{"formula": "tetragonal WPd", "sg": "P4/mmm, #123", "xc": "PBE", "volume [Å³ per atom]": 15.4}
{"formula": "tetragonal LaTiO2S", "sg": "P4/mmm, #123", "xc": "RPBE", "density of states within about 0.2 eV of the Fermi level [states/eV per atom]": 0.389}
{"formula": "In2SeS", "sg": "R3m", "case": "+2.25% shear strain between [1-100] and [0001]", "xc": "SevenNet-l3i5+D3(BJ) (machine-learned potential)", "energy relative to the unstrained cell [meV/atom]": 0.369, "shear stress [GPa]": 0.187}
{"formula": "orthorhombic ordered Mg0.25Zn0.75O", "sg": "Pmm2, #25", "case": "biaxial ε∥ = -1%, (001) plane", "xc": "rigid-ion Morse (force field)", "volume [Å³ per atom]": 11.7}
{"formula": "monoclinic Co2Ni", "sg": "Cm, #8", "case": "+2% uniaxial strain parallel to [001]", "xc": "r2SCAN", "longest distance from Co to its first shell of neighbours [Å]": 2.505, "mean transverse strain [%]": -0.547}
{"formula": "rhombohedral TiCuAl2", "sg": "R3m, #160", "xc": "PBE", "resistivity times mean free path, ρλ (along c) [10⁻¹⁶ Ω m²]": 29.17}
{"formula": "tungsten telluride (WTe2)", "case": "2D form, in-plane εxx = εyy = -1%", "xc": "optB86b-vdW", "ionization energy [eV]": 4.82}
{"formula": "tetragonal Ba2ZrTiO6", "sg": "P4/mmm, #123", "case": "uniaxial strain ∥ [110]: +2%, transverse dimensions constant", "xc": "LDA", "mean distance to the nearest neighbour [Å]": 2.165, "shortest distance from Zr to its first shell of neighbours [Å]": 2.053, "longest distance from Zr to its first shell of neighbours [Å]": 2.111}
{"formula": "orthorhombic Pb2HfTiO6", "sg": "Pmm2, #25", "case": "biaxial ε∥ = -1%, (001) plane", "xc": "PBEsol", "computed smallest direct gap [eV]": 2.348}
{"formula": "hexagonal W6ZnSiSe6", "sg": "P-6, #174", "case": "uniaxial strain ∥ [0001]: +2.25%, transverse dimensions constant", "xc": "PBE", "density of states within about 0.4 eV of the Fermi level [states/eV per atom]": 0.320, "energy relative to the unstrained cell [meV/atom]": 7.697, "uniaxial stress, positive in tension [GPa]": 5.791}
{"formula": "monoclinic GeZn2O3", "sg": "Cm, #8", "case": "at the lattice parameters of CdZn2O3", "xc": "r2SCAN+rVV10", "computed band gap [eV]": 1.26}
{"formula": "MgZnO2", "sg": "C2/m", "xc": "SevenNet-0 (machine-learned potential)", "volume [Å³ per atom]": 9.9}
{"formula": "monoclinic In4Te2SeS", "sg": "Cm, #8", "xc": "PET-OMAD-S+D3(BJ) (machine-learned potential)", "shear modulus (Hill average) [GPa]": 15.29, "Young's modulus (Hill average) [GPa]": 39.55, "Poisson's ratio (Hill average)": 0.293}
{"formula": "monoclinic Zn10SSe8Te", "sg": "Cm, #8", "xc": "PBE+D3(BJ)", "volume [Å³ per atom]": 22.8}
{"formula": "Pb2TeS", "sg": "R-3m", "case": "-1.5% biaxial strain in the (0001) plane", "xc": "r2SCAN", "volume [Å³ per atom]": 30.1}
{"formula": "hexagonal TiIn2Bi2As", "sg": "P-6m2, #187", "xc": "PBE+D3(BJ)", "remark": "not the ground state", "density of states within about 0.2 eV of the Fermi level [states/eV per atom]": 0.589, "spin polarisation near the Fermi level [%]": 80.94, "largest spin moment on one atom [μB]": 1.046}
{"formula": "trigonal NbTi2W3N6", "sg": "P3m1, #156", "xc": "RPBE", "volume [Å³ per atom]": 10.3}
{"formula": "6H-silicon carbide", "case": "biaxial ε∥ = +2%, (0001) plane", "xc": "PBEsol", "electron effective mass [electron masses]": 0.44, "experiment": "unstrained SiC (6H, P63mc): electron mass 0.61 m_e"}
{"formula": "rhombohedral Na2PdO6", "sg": "R-3, #148", "xc": "PBE", "lattice constant a [Å]": 6.165, "lattice constant c [Å]": 9.814, "density [g/cm³]": 3.831, "mean distance to the nearest neighbour [Å]": 1.707}
{"formula": "hexagonal NbW3S8", "sg": "P-6m2, #187", "case": "at 0.5 gigapascals", "xc": "PBE+D3(BJ)", "computed band gap [eV]": 0.00}
{"formula": "cubic potassium bismuthide", "case": "+1% uniaxial strain parallel to [110]", "xc": "rev-vdW-DF2", "lowest optical phonon at the zone centre (negative if imaginary) [cm⁻¹]": 54.56}
{"formula": "Ti3WSi8", "sg": "Amm2", "case": "-1% uniaxial strain along [100]", "xc": "PBE", "lattice constant a [Å]": 7.086, "lattice constant b [Å]": 3.540, "lattice constant c [Å]": 13.64, "density [g/cm³]": 5.361, "mean distance to the nearest neighbour [Å]": 2.491, "shortest distance from Ti to its first shell of neighbours [Å]": 2.552}
{"formula": "niccolite (nickel arsenide)", "case": "relaxed from P63/mmc", "xc": "PBE", "formation energy [eV per atom]": -0.29, "experiment": "formation enthalpy -72 kJ/mol (hexagonal, 298 K)"}
{"formula": "orthorhombic TiWO5", "sg": "Amm2, #38", "case": "biaxial ε∥ = -4.5%, (100) plane", "xc": "PBE", "density of states within about 0.2 eV of the Fermi level [states/eV per atom]": 0.104, "energy relative to the unstrained cell [meV/atom]": 93.48, "mean in-plane stress, positive in tension [GPa]": -27.68}
{"formula": "tetragonal MnAuNiIn", "sg": "P4_2/mmc, #131", "xc": "PBEsol", "density [g/cm³]": 11.58, "mean distance to the nearest neighbour [Å]": 2.760}
{"formula": "monoclinic LiScAs2O7", "sg": "C2, #5", "case": "+2.4% uniaxial strain parallel to [100]", "xc": "PBEsol", "volume [Å³ per atom]": 12.7}
{"formula": "delta-AuSn", "sg": "P63/mmc", "xc": "PBE", "volume [Å³ per atom]": 24.1, "experiment": "volume 22.35 Å³/atom (diffraction)"}
{"formula": "monoclinic ordered Sn0.25Ge0.75Se", "sg": "Cm, #8", "case": "under +4.5% shear between [001] and [010]", "xc": "PBEsol", "mean distance to the nearest neighbour [Å]": 2.675, "shortest distance from Se to its first shell of neighbours [Å]": 2.627, "longest distance from Se to its first shell of neighbours [Å]": 3.201}
{"formula": "2H-indium(III) arsenide", "case": "ε_biax = +2% in the (0001) plane, all other strains zero", "xc": "PBEsol", "remark": "without LO-TO splitting", "highest zone-center phonon [cm⁻¹]": 197, "experiment": "InAs (P63mc): highest zone-centre phonon 217.2 cm⁻¹ (nanostructure, 78 K, Raman scattering)"}
{"formula": "tetragonal PbGe3Se3Te", "sg": "P4/mmm, #123", "xc": "PBEsol", "density [g/cm³]": 6.649, "mean distance to the nearest neighbour [Å]": 2.899, "lattice constant a [Å]": 5.798, "lattice constant c [Å]": 5.867, "mean distance from the Pb site to its 6 nearest neighbours [Å]": 2.910}
{"formula": "orthorhombic BaSrHfZrO6", "sg": "Pmmm, #47", "case": "uniaxial strain ∥ [001]: +1%, transverse dimensions constant", "xc": "PET-OMat-S+D3(BJ) (machine-learned potential)", "energy relative to the unstrained cell [meV/atom]": 1.295, "uniaxial stress, positive in tension [GPa]": 2.824}
{"formula": "orthorhombic LiSbCr4O8", "sg": "Imm2, #44", "xc": "r2SCAN", "remark": "doubtful", "hole mass (harmonic mean over directions) [m_e]": 1.569}